K5H(CN2)2 (P4/ncc): calculated and measured properties

Volume: calculated: DFT-r2SCAN 18.77 Å³/atom; r2SCAN+rVV10 18.34 Å³/atom | expt.: 19.01 Å³/atom (293 K, diffraction)